DFT results

Sn2NbTi3C2 [P3m1, No. 156], (01-11) surface plane / r2SCAN+rVV10 / surface energy: 1.97 J/m²
cubic SnBaO3, ion: O, by: vacancy, directions: 3 / a learned potential (on structures that it relaxed and DFT didn't) / migration barrier for O by vacancies in all three directions, by a learned potential: 0.93 eV
BeAg2SiO4 [Pca21, No. 29], (0 1 2) surface plane / DFT (r2SCAN) / surface energy: 0.73 J/m²
CoNd2C [Immm, No. 71] / DFT (r2SCAN) / formation energy: -0.19 eV per atom
TiZr2Pb3O9 [P3m1, No. 156] / DFT (r2SCAN) / shear modulus: 36 GPa / Young's modulus: 99 GPa
AlTe [P63/mmc, No. 194] / rev-vdW-DF2 / formation energy: -0.38 eV per atom
IrTe2 [P-3m1] / r2SCAN+D4 / density: 10.14 g/cm³ / energy above competing phases: 38 meV/atom / states at Fermi level: 0.57 per eV per atom [lab value: density 10.3 g/cm³ (X-ray density)]
HfSc4N5 [C2/m, No. 12] / DFT (r2SCAN) / volume: 11.4 Å³ per atom
Y2Fe2B2C [C2/m] / DFT (r2SCAN) / density: 5.74 g/cm³ / energy above competing phases: 45 meV/atom / cohesive energy: 5.75 eV/atom / states at Fermi level: 0.32 per eV per atom
HfMgO3 [R3c, No. 161], (11-20) surface plane / r2SCAN+rVV10 / surface energy: 2.01 J/m²
AlTi3O [Cmcm, No. 63], (1 3 0) surface plane / RPBE / adsorption energy of H by RPBE: -0.89 eV
Zn3LaAs3 [Pnma, No. 62] / r2SCANh / volume: 21.4 Å³ per atom [lab value: volume 21.41 Å³/atom (296 K, diffraction)]
SnNb2(CP3O12)(PO4)3 [R3], (01-12) surface / DFT (r2SCAN) (remark: may be polar) / surface energy: 0.89 J/m²
inverse spinel In2MgO4 [Imma, No. 74] / the study of doping limits (r2SCAN, against HSE06's band edges) / n-type doping limit below the conduction-band bottom: -0.70 eV / p-type doping limit above the valence-band top: 2.04 eV / lower doping limit: -0.70 eV
Ti3Ba4O10 [Fmm2, No. 42], (0 1 0) surface plane / r2SCAN+rVV10 / surface energy: 0.57 J/m²
Sb2N5F11 [C2/c], (110) surface / r2SCAN+rVV10 / surface energy: 0.15 J/m²